[PET-OMAD-S+D3(BJ) (machine-learned potential)] tetragonal AgHg₂GaTe₄ (I-42m, #121): cell volume per atom = 31.0 A^3/atom
[r²SCAN+D3(BJ)] monoclinic FrKBrCl (P2/m, #10): ΔHf = -2.17 eV atom⁻¹
[Hartree-Fock] ceria (CeO₂), ε_[110] = +0.8%, uniaxial: calculated band-gap energy = 13.96 eV [experiment: unstrained CeO2 (fluorite, Fm-3m): band gap = 3.23 eV (diffuse reflectance)]
[DFT (PBEsol)] RbK2YI6 (R-3): average high-frequency dielectric constant = 3.183, zero-frequency electronic refractive index (directional average) = 1.784, extraordinary minus ordinary refractive index = 0.049
[DFT-LDA] triclinic WTeCl₄ (P-1, #2) (remark: doubtful: it includes the strain energy of another functional's geometry): ΔHf = -0.80 eV atom⁻¹
[r2SCAN meta-GGA] orthorhombic Zr₂HfN₃ (Immm, #71), lattice parameters set to Zr₂NbN₃ values: intrinsic resistivity at 300 K = 14.8 μΩ cm
[PET-OMat-S (machine-learned potential)] orthorhombic Hf₆Nb₂MoIn₃ (Cmmm, #65): ΔHf = -0.16 eV atom⁻¹
[DFT-LDA] monoclinic K₂SnPbF₆ (Pm, #6) (remark: doubtful: the cell and its end members may not have kept one structure): energy relative to the composition-weighted average of KSnF₃ and KPbF₃ in their P21/m forms = 1.396 meV/atom
[PET-OMat-S (machine-learned potential)] tetragonal ordered CdSe₀.₁₂₅Te₀.₈₇₅ (P-4m2, #115): bulk modulus B = 35 GPa
[PET-OMat-S (machine-learned potential)] orthorhombic CoSnPb (Ima2, #46): elastic-constant Debye temperature TD = 227.2 K
[DFT (PBEsol)] hexagonal Ti₄GaSn (P-6m2, #187), -4.5% biaxial strain parallel to (11-20), zero out-of-plane strain: electronic density of states near the Fermi level (within about 0.2 eV) = 0.890 states/eV per atom, energy relative to the unstrained structure = 69.84 meV/atom, half-trace of the in-plane stress tensor (compression negative) = -16.88 GPa
[HSE06 hybrid DFT] trigonal Ba₂Rh (P-3m1, #164): ΔHf = -0.24 eV atom⁻¹
[RPA@r²SCAN] tetragonal LaNiAs (I4₁md, #109): ΔHf = -1.10 eV atom⁻¹
[DFT (PBEsol)] tetragonal FeRh₃Ga₂ (P4/mmm, #123): cell volume per atom = 13.2 A^3/atom
[DFT (PBEsol)] tetragonal Ag₄Pd₄Ge (I4/mmm, #139), lattice parameters set to Cu₄Ag₄Ge values (remark: doubtful): electronic density of states near the Fermi level (within about 0.2 eV) = 0.383 states/eV per atom
[DFT (PBEsol)] SrInClBr2 (P21/m), +1.2% biaxial strain in the (001) plane: cell volume per atom = 32.7 A^3/atom
[DFT (PBEsol)] 2H-YCuO₂, (10-10) in-plane biaxial strain of +1.6%: lowest zone-centre optic mode frequency (negative when imaginary) = 42.29 cm^-1, directionally averaged lattice thermal conductivity κL at room temperature = 18.60 W/m·K, κL perpendicular to c at room temperature = 15.41 W/m·K, κL,c(300 K) = 24.99 W/m·K, average κL at room temperature (isotopically pure) = 18.90 W/m·K
[TASK] tetragonal ordered K₀.₅Na₀.₅RbSe (P4mm, #99): average electron effective mass = 0.40 m0
[DFT (PBEsol)] Pb2CuO4 (I4/mmm): cell volume per atom = 12.8 A^3/atom
[r2SCAN meta-GGA] NaTlI2 (R3m): ΔHf = -1.18 eV atom⁻¹
[GLLB-SC] ilmenite-type sodium niobate, (0001) in-plane biaxial strain of +2%: calculated minimum direct band gap = 6.573 eV [experiment: unstrained NaNbO3 (Pbcm): smallest direct gap = 4.45 eV (295 K, spectroscopic ellipsometry)]
[PET-OMAD-S+D3(BJ) (machine-learned potential)] trigonal Hf₂SnS₂Se₄ (P3m1, #156): lowest zone-centre optic mode frequency (negative when imaginary) = 24.81 cm^-1
[HSE12] tetragonal CaZrCo₂ (P4/mmm, #123), lattice parameters set to CaZrIr₂ values: calculated band-gap energy = 0.00 eV
[HSE06 hybrid DFT] orthorhombic Pb₅Si₂C (Cmm2, #35): lowest zone-centre optic mode frequency (negative when imaginary) = 10.52 cm^-1